Calculated properties

Formula	Space group	Case	experiment	Theory	Remark	Highest zone-center phonon frequency [cm⁻¹]
Ti$_{2}$TaRh$_{3}$	#123	-	-	SevenNet-l3i5 (machine-learned potential)	without LO-TO splitting	237
Sc$_{2}$NiAs	#38	-	-	DFT-LDA	without LO-TO splitting	275
Cu$_{2}$MnSiSe$_{4}$	#121	-	-	PET-OMat-S+D3(BJ) (machine-learned potential)	without LO-TO splitting	399
HgTe	#216	uniaxial [111] strain of -1%	HgTe (zinc blende, F-43m): highest zone-centre phonon = 116 cm⁻¹ (film, 1.5 K, resonant Raman scattering)	SG4	without LO-TO splitting	111